Simulation summary

We ran PBEsol on Al4NP2As (P-4m2) (on the lattice of Ga4NP2As) and found that its calculated energy gap is 0.77 eV.
We ran HSE06 on PdRuZr4 (P4/mmm, tetragonal) (remark: without LO-TO splitting) and found that its maximum zone-center phonon frequency (no LO-TO splitting) is 245 1/cm.
When BaC2O6Sr (P2_1/m, monoclinic) is calculated with MACE-MPA-0+D3(BJ) (machine-learned potential), the cell volume per atom is 14.8 Å³ per atom.
When CrRbS2 (R3m, rhombohedral) (ε_biax = -1% in the (10-10) plane) is calculated with LDA, the magnetic moment is 0.75 μB/atom.
When AuB4Ba2Pt2Rh (C222, orthorhombic) is calculated with LDA, the E_f is -0.24 eV atom⁻¹.
We ran r2SCAN on Au3Zn (Pm-3m, cubic) and found that its mean density of states in a window of roughly ±0.2 eV centred on E_F is 0.299 states/eV per atom, its unscreened plasma energy averaged over polarisation directions is 8.107 eV and its direction-averaged ρλ is 9.028 10⁻¹⁶ Ω m².
We ran PBE0-1/3 on As4CdSn2Zn (I-4, tetragonal) (at 4.5 GPa) and found that its calculated energy gap is 1.94 eV.
When CaH2Pt (R-3m, rhombohedral) is calculated with PBEsol, the electron effective mass m* is 0.19 m0.
When BiIrO6Sr2 (P-1, triclinic) (at the lattice parameters of Ba2IrBiO6) is calculated with r2SCAN (remark: doubtful), the mean density of states in a window of roughly ±0.2 eV centred on E_F is 0.397 states/eV per atom, the spin polarization near the Fermi level is -99.71 % and the maximum site-projected spin moment is 0.986 Bohr magnetons.
We ran r2SCAN on Mg3S3Se2Zn2 (R3m, rhombohedral) (at 2 GPa) and found that its lattice parameter along the a axis is 3.969 angstrom, its unit cell dimension c is 48.53 angstrom, its crystallographic density D_x is 3.445 g cm⁻³, its mean nearest-neighbour distance is 2.383 angstrom, its minimum first-shell distance around Zn is 2.316 angstrom and its d_max from Zn to its first coordination shell is 2.438 angstrom.
We ran WC on InAu2Sb (Pm) and found that its mean density of states in a window of roughly ±0.2 eV centred on E_F is 0.404 states/eV per atom and its mean Fermi speed is 8.967 10⁵ m/s.
When IrCuAl2 (Fm-3m) is calculated with MACE-MPA-0 (machine-learned potential), the E_f is -0.59 eV atom⁻¹.
We ran LDA on Al3Nb (P4/mmm, tetragonal) and found that its cell volume per atom is 16.0 Å³ per atom.
When SnPbSeTe (Pmn21) is calculated with HSE06, the calculated energy gap is 0.97 eV.
We ran v2-sregTM on GeHfO3 (R3m, rhombohedral) and found that its harmonic mean of the directional hole effective masses is 1.444 m0.
When Be4CdS5 (I-4m2) is calculated with PBEsol, the lowest zone-center optical phonon frequency (negative if imaginary) is 65.06 1/cm, the one-third of the trace of the high-frequency dielectric tensor is 5.671, the average κ_L at room temperature is 20.16 W/(m K), the lattice thermal conductivity perpendicular to the c axis at room temperature is 26.07 W/(m K), the direction-averaged lattice contribution to the thermal conductivity at room temperature with every element isotopically pure is 20.86 W/(m K) and the directionally averaged long-wavelength refractive index is 2.381.
When CdCl6CsRbSn (R3, rhombohedral) is calculated with r2SCAN, the harmonic mean of the directional hole effective masses is 0.685 m0.
We ran MS2 on AlInSe2 (I4/mcm, tetragonal) and found that its mean density of states in a window of roughly ±0.4 eV centred on E_F is 0.111 states/eV per atom.
When GaRhZn2 (P6_3/mmc, hexagonal) is calculated with PBEsol, the cell volume per atom is 14.9 Å³ per atom.
We ran HSE06 on Ca3MgSe4 (Imm2) and found that its calculated energy gap is 2.91 eV.
We ran r2SCAN on VNi6Bi (P4/mmm) (-2% biaxial strain in the (001) plane) (remark: doubtful: the average over energy may be far from the value at the Fermi level itself, and can even change the other way) and found that its mean density of states in a window of roughly ±0.2 eV centred on E_F is 0.728 states/eV per atom.
We ran HSE06 on As3Ga5P2 (C2, monoclinic) and found that its calculated energy gap is 1.93 eV. As measured, GaAs0.6P0.4 (alloy, F-43m) has a band gap of 1.91 eV (300 K).
When FSY (P-6m2, hexagonal) is calculated with HSE06, the calculated energy gap is 2.80 eV.
When BrF2Li (R-3m, rhombohedral) is calculated with PET-MAD-S 1.6 (machine-learned potential), the cell volume per atom is 14.9 Å³ per atom.